When Be7Mn2O11 [P21] is calculated with HSE06, the volume is 7.8 Å³ per atom.
We ran r²SCAN+U on Ag2CoAlF7 [C2/c] (remark: not an altermagnet) and found that its current spin polarization along the optimal direction is 0.00 %, its maximum altermagnetic spin splitting is 0.00 eV and its average altermagnetic spin splitting is 0.000 eV.
We ran OFR2 on MnFeCo2 [Fm-3m] and found that its formation enthalpy is -0.12 eV/atom.
We ran PBEsol+DMFT at 600 K with U = 4.5 eV and a fixed double counting on Pd9Pb [Cmmm] (u: 4.5, double counting: fixed, bands: pbesol, kelvin: 600) and found that its spectral weight on magnetic ions normalised to the total at the poorer edge of the DMFT energy gap, assigned 0 if there is no gap or a broad band sets it is 0.00 %.
When DyFe3Co2 [P6/mmm] (compare: mixture) is calculated with LDA against the same mixture relaxed again, the LDA energy relative to the mixture of competing phases is -98 meV atom⁻¹.
We ran r²SCAN on HfSn3 [Pm-3m] and found that its formation enthalpy is 0.15 eV/atom.
We ran r²SCAN+rVV10 on ordered PdSe0.5S0.5 [P2_1/c] and found that its mass per unit volume is 7.28 g/cm³, its formation energy with respect to competing phases is 3 meV atom⁻¹ and its cohesive energy Ec is 4.09 eV/atom.
We ran r²SCAN+rVV10 on MoNi3As3 [Pbcm] and found that its maximum atomic magnetic moment μ_max is 0.87 μ_B, its saturation magnetisation μ_0M_s is 0.00 T, its modulus of the electron spin polarization P(EF) is 0.00 % and its ferromagnetic stabilization energy relative to the lowest competing magnetic order is -98 meV per magnetic atom.
We ran HSE06 on Ca2Mg3CdNiS7 [P1] and found that its theoretical min. direct gap is 3.05 eV.
We ran r²SCAN+rVV10 on MgZrTe3 [Pc] and found that its magnetic moment per atom is 0.00 μB per atom.
When scandium vanadate (ScVO4) [P2_1/c] is calculated with r²SCAN, the bulk modulus is 89 GPa. In the lab, ScVO4 (zircon, I41/amd) shows a bulk modulus of 178 GPa (300 K, high-pressure powder XRD).
We ran HSE06 on zinc aluminum selenide (ZnAl2Se4) [Imma] and found that its theoretical min. direct gap is 1.60 eV. In experiments on ZnAl2Se4 (I-4), the band gap is 3.52 eV (13 K, optical energy gap).
When CoRuWTe6 [P-1] is calculated with r²SCAN+rVV10, the volume is 23.0 Å³ per atom.
We ran r²SCAN+U on HoCr2O5 [P21/c] and found that its formation enthalpy is -2.81 eV/atom.
We ran r²SCAN on Tb3Cr3Te4 [Pm] (remark: 4f moments left out) and found that its maximum atomic magnetic moment μ_max is 3.24 μ_B, its saturation magnetisation μ_0M_s is 0.00 T, its modulus of the electron spin polarization P(EF) is 0.00 % and its ferromagnetic stabilization energy relative to the lowest competing magnetic order is -403 meV per magnetic atom.
We ran r²SCAN+U on LiMnO2 [I41/a] and found that its modulus of rigidity is 67 GPa and its Young modulus is 168 GPa.